Simulation summary

CrTi₂VN₄ (I4̄m2, No. 119) by r²SCAN -> enthalpy of formation -1.49 eV atom⁻¹
(112)-oriented ScNiAl surface (Pnma, No. 62), without spin polarization by r²SCAN -> surface energy 1.71 J/m2
Sr3Ga3Ge2TaO14 (P321) by HSE -> computed band gap E_g 5.37 eV
defect chalcopyrite mercury thiogallate by r2SCAN+rVV10 -> K_0 46 GPa; vs lab value: bulk modulus 48.4 GPa (powder, high-pressure XRD in methanol-ethanol)
Fe₅SiB₂ (I4/mcm, No. 140) by r²SCAN -> site magnetic moment (max.) 2.57 μ_B, μ_0M_s 1.66 T, abs(P(E_F)) 38 %, magnetic energy difference ΔE = E_other − E_FM (lowest-energy other order) 32 meV per magnetic atom; vs lab value: net moment 1.13 μB/atom (at 5 K, from the magnetisation in 5 T, on a polycrystal)
SrGa2Te4 (P4/nbm) by r2SCAN+rVV10 -> density 5.37 g/cc, energy above the convex hull of competing phases -20 meV/atom, cohesive energy E_c 3.45 eV atom⁻¹
ScCuSb (P3m1, No. 156), compare: mixture by PBEsol against the same mixture relaxed again -> PBEsol decomposition energy ΔE_decomp (compound minus competing-phase mixture) 29 meV/atom
NbZnAlGe (I4̄m2, No. 119) by GGA-PBEsol -> net magnetization 0.00 μ_B/atom